Simulation summary

Q: What does r²SCAN+rVV10 give for Rb2Cd3SnAs4 (space group Cm)?
A: The V/N is 29 Å³ per atom.

Q: What does r2SCAN meta-GGA give for the (111) surface plane of A15 niobium-germanium (space group Pm-3n)?
A: The work function Φ is 3.8 eV.

Task: estimate the r²SCAN+rVV10 result for the (21-30) surface plane of sulphur (space group P3$_{2}$21).
Answer: surface energy γ 0.1 J/m2

Q: What does r2SCAN meta-GGA give for the manganese nickel germanide MnNi$_{3}$Ge$_{2}$ (space group P2$_{1}$/m)?
A: The compression modulus is 143 GPa.

Q: What does r2SCAN meta-GGA give for CuAl2-type Ta$_{2}$Ni?
A: The V/N is 15 Å³ per atom.
As measured, it has a volume of 15.55 Å³/atom (diffraction).

Task: estimate the r²SCAN+rVV10 result for the (110) surface plane of barium tin sulfide BaSn$_{3}$S$_{4}$ (space group Pm) (remark: perhaps lowered by a distortion).
Answer: surface energy γ 0.4 J/m2

Q: What does r²SCAN+U give for the sodium iron titanium oxide NaFeTi$_{3}$O$_{8}$ (space group Cm)?
A: The theoretical density is 4.00 g/cm3 and the energy relative to competing phases is 1 meV/atom.
Experimentally, NaFeTi3O8 (freudenbergite, C2/m) has a density of 3.97 g/cm³ (calculated from X-ray cell).

Task: estimate the r2SCAN meta-GGA result for the (100) surface of Heusler Fe2MnAl (space group Fm-3m).
Answer: surface energy γ 1.7 J/m2